[PBE+D3(BJ)] tungsten disulphide (WS2) (space group P6_3/mmc), +1% (0001) biaxial strain: lowest optical phonon at the zone centre (negative if imaginary) = 29.56 cm⁻¹, mean electronic relative permittivity = 11.71, long-wavelength refractive index (mean over directions) = 3.422 [measured: unstrained WS2 (3R, R3m): electronic permittivity 19 (in the basal plane, 298 K, derived from reflectance at 0.83 um); unstrained WS2 (layered, uniaxial, P63/mmc): refractive index 2.44 (at 1550 nm, along c, spectroscopic ellipsometry)]
[BLYP] zinc metatitanate (ZnTiO3) (space group Pm-3m), at p = 8 GPa: lowest optical phonon at the zone centre (negative if imaginary) = -299.9 cm⁻¹
[MACE-MPA-0 (machine-learned potential)] Pb2HfNbO6 (space group P4/mmm): lowest optical phonon at the zone centre (negative if imaginary) = -66.85 cm⁻¹
[PBE] MgZr (space group P-6m2): lowest optical phonon at the zone centre (negative if imaginary) = 108.7 cm⁻¹
[PET-OMat-S (machine-learned potential)] D022 tantalum trialuminide: lowest optical phonon at the zone centre (negative if imaginary) = 165.9 cm⁻¹
[PBEsol] cassiterite (stannic oxide), +3% uniaxial strain parallel to [001]: lowest optical phonon at the zone centre (negative if imaginary) = 111.0 cm⁻¹
[r2SCAN] NaCuTe (space group P4/nmm): lowest optical phonon at the zone centre (negative if imaginary) = -29.34 cm⁻¹
[rigid-ion Morse (force field)] titanium orthosilicate (TiSiO4) (space group Fmmm): lowest optical phonon at the zone centre (negative if imaginary) = -48.74 cm⁻¹
[r2SCAN] L12 LaSn3 (space group Pm-3m), +0.75% uniaxial strain along [001]: lowest optical phonon at the zone centre (negative if imaginary) = 37.93 cm⁻¹
[rVV10] In2Ge2O5 (space group P-3m1): lowest optical phonon at the zone centre (negative if imaginary) = -183.5 cm⁻¹
[MACE-MPA-0 (machine-learned potential)] Mo4N3 (space group I4/mmm): lowest optical phonon at the zone centre (negative if imaginary) = -74.11 cm⁻¹
[PBE] ordered CsSnCl1.5I1.5 (space group P-4m2): lowest optical phonon at the zone centre (negative if imaginary) = -132.4 cm⁻¹
[MACE-MPA-0 (machine-learned potential)] DyTiSi (space group P4/nmm): lowest optical phonon at the zone centre (negative if imaginary) = 92.27 cm⁻¹
[PBEsol] Ba2SrWO6 (space group R-3): lowest optical phonon at the zone centre (negative if imaginary) = 36.07 cm⁻¹, mean electronic relative permittivity = 4.510, long-wavelength refractive index (mean over directions) = 2.124, birefringence (extraordinary less ordinary index) = -0.011
[PBEsol] Si2CGe (space group Pmm2): lowest optical phonon at the zone centre (negative if imaginary) = 150.2 cm⁻¹
[PET-OMat-S (machine-learned potential)] Pb2HfTiS6 (space group Amm2): lowest optical phonon at the zone centre (negative if imaginary) = -29.25 cm⁻¹
[PBE] ordered Ge0.75Si0.25 (space group R3m), +2.4% (11-20) biaxial strain: lowest optical phonon at the zone centre (negative if imaginary) = 71.32 cm⁻¹
[r2SCAN] SnSiO3 (space group Pm-3m): lowest optical phonon at the zone centre (negative if imaginary) = -118.2 cm⁻¹
[PBEsol] beta-Ti3Au (space group Pm-3n), +1.6% biaxial strain in the (001) plane, other dimensions held: lowest optical phonon at the zone centre (negative if imaginary) = 101.7 cm⁻¹
[r2SCAN] Heusler YAu2In: lowest optical phonon at the zone centre (negative if imaginary) = 66.62 cm⁻¹
[SevenNet-0 (machine-learned potential)] CoPt3GeSi3 (space group Pm): lowest optical phonon at the zone centre (negative if imaginary) = 43.40 cm⁻¹
[EAM (force field)] Fe2Pt3Ni3 (space group P-4m2): lowest optical phonon at the zone centre (negative if imaginary) = 87.27 cm⁻¹
[PBEsol] MgCdNF (space group P3m1), at p = 1.5 GPa: lowest optical phonon at the zone centre (negative if imaginary) = 65.12 cm⁻¹
[MACE-MPA-0 (machine-learned potential)] AuCuSn8 (space group C222): lowest optical phonon at the zone centre (negative if imaginary) = 19.42 cm⁻¹
[SevenNet-0 (machine-learned potential)] TeSnO4 (space group Cmmm): lowest optical phonon at the zone centre (negative if imaginary) = -127.8 cm⁻¹
[MACE-MPA-0 (machine-learned potential)] Pb3SnO (space group Pm-3m): lowest optical phonon at the zone centre (negative if imaginary) = -53.38 cm⁻¹
[PET-OMat-S (machine-learned potential)] HgLiTe (space group Pnma): lowest optical phonon at the zone centre (negative if imaginary) = 21.27 cm⁻¹
[MACE-MPA-0 (machine-learned potential)] Ga4Al3As6Bi (space group I-4m2): lowest optical phonon at the zone centre (negative if imaginary) = 37.71 cm⁻¹
[GFN1-xTB (tight binding)] platinum(IV) sulfide (PtS2) (space group P-3m1), +2% uniaxial strain parallel to [1-100]: lowest optical phonon at the zone centre (negative if imaginary) = 188.2 cm⁻¹
[LDA] Tl2TeCl6 (space group Fm-3m), -1% uniaxial strain parallel to [001]: lowest optical phonon at the zone centre (negative if imaginary) = -46.59 cm⁻¹
[PBEsol] TiHfCO (space group R3m): lowest optical phonon at the zone centre (negative if imaginary) = 198.8 cm⁻¹
[WC] indium(I) oxide (In2O) (space group Pn-3m): lowest optical phonon at the zone centre (negative if imaginary) = -90.55 cm⁻¹